Simulation summary

Crystal  Symmetry  System  Theory  Remark  Result  experiment
GeSb2Se4  -  sheet  DFT-LDA  doubtful  vacuum work function 5.09 eV  -
gamma-HAlO2  Cmc2_1  -  PBE+D3  doubtful: it includes the strain energy of another functional's geometry  formation energy from the elements -2.33 eV/atom  formation enthalpy = -995.3 kJ/mol, or -2.579 eV/atom (powder, high-temperature oxide-melt calorimetry)
Na3YIn2S6  C2/m  -  DFT (PBEsol)  -  static dielectric constant 15.0  -
Au2PtIr  P-6m2  -  DFT (r2SCAN)  -  calculated band-gap energy 0.00 eV  -
Ni2Al3  -  (0001)-oriented film, approximately 10 Å thick, with Pt on the outermost Al sites  DFT (PBEsol)  -  mean distance to the closest neighbouring atom 2.359 Å; out-of-plane distance between the outermost atoms 8.355 Å; nearest-neighbor distance between a substituted site and the rest of the film 2.475 Å  -
MnCoPtNi  -  (110) film, about 8 Å thick (on the ordered crystal's own axes), with Cu for the outermost Mn  DFT (r2SCAN)  -  DOS within ~0.2 eV of E_F 0.723 states/eV per atom; degree of spin polarisation around E_F -53.22 %; max. atomic spin moment m_s 3.603 μB  -
Co2CuAuIn3Al3  Pm  -  revPBE  -  formation energy from the elements -0.09 eV/atom  -
ordered Si1.5Ge0.5C  C2  neutral C on the Ge site, 36-atom host supercell, chemical potentials taken from the elemental phases  MACE-MPA-0 (machine-learned potential)  -  ΔE_f -1.47 eV  -
GaTa2C MAX phase  -  -  DFT (PBEsol)  -  DOS within ~0.2 eV of E_F 0.378 states/eV per atom  -
In2YN3  Immm  (010)-oriented surface, 9.6 Å thick film  rev-vdW-DF2  -  calculated band-gap energy 0.26 eV  -
Al2CuAg  Imm2  (100)-oriented surface, 5.8 Å thick film  DFT (PBE)  -  vacuum work function 4.09 eV  -
2H-carborundum  P6_3mc  (11-20)-oriented surface, 7.7 Å thick hydrogen-passivated film  BLYP+D3  doubtful: it includes the strain energy of another functional's geometry  excess energy per unit surface area vs. the bulk and free H2 molecules -0.021 J m-2  -
GaAl7P4As4  Pmm2  neutral P vacancy (next to 3 Al and 1 Ga), cell size N_atoms = 32  DFT (PBE)  -  average outward movement of the atoms coordinating the defect site -0.176 Å; largest displacement of a host atom 0.291 Å  -
BaSrTi2Te6  P-6m2  -  revPBE  doubtful: it includes the strain energy of another functional's geometry  mixing enthalpy with respect to P63/mmc BaTiTe3 and P63/mmc SrTiTe3 1.154 meV per atom  -
Si4CGe3  R3m  Co substituting for Si (next to 1 C), 1 in 16  DFT-LDA  -  DOS within ~0.4 eV of E_F 0.171 states/eV per atom  -
CaCd3C4O12  P-1  -  HSE06@PBE  -  calculated band-gap energy 4.97 eV  -
Ti2SnBa3O9  Cmm2  neutral O vacancy (next to 1 Sn and 1 Ti), 30-atom host supercell, chemical potentials taken from the elemental phases  MACE-MPA-0+D3(BJ) (machine-learned potential)  -  ΔE_f 4.28 eV  -
InZr2N3  Immm  -  DFT (PBEsol)  doubtful: it includes the strain energy of another functional's geometry  formation energy from the elements -1.09 eV/atom  -
ordered Mg0.875Zn0.125O  Cmmm  F on the O site (site 2 of 4), 1-in-16 replacement  DFT-LDA  -  calculated maximum gap around the Fermi energy 3.344 eV; calculated electronic gap between occupied and empty levels 0.000 eV  -
ZnHg2CdS4  Cm  (010)-oriented surface, 4.1 Å thick film  PBE+D4  doubtful: it includes the strain energy of another functional's geometry  surface formation energy 0.37 J m-2  -
MgNiO2  R-3m  neutral Ni vacancy, 28-atom cell  DFT (PBE)  -  average outward movement of the atoms coordinating the defect site 0.143 Å; largest displacement of a host atom 0.163 Å  -
InBiSe3  P2_1/m  -  PBE+D3  doubtful  conduction-band effective mass 0.12 mₑ  -
Al2GaInO6  R3  neutral In on the Al site (site 2 of 2), 40-atom host supercell, chemical potentials taken from the elemental phases  DFT (PBEsol)  -  ΔE_f 4.36 eV  -
rutile nickelous fluoride  -  Se on the F site, doped at 1 in 16, biaxially strained by -0.8% in the (001) plane  r²SCAN+rVV10  doubtful: it includes the strain energy of another functional's geometry  ΔE_sub 5.71 eV  -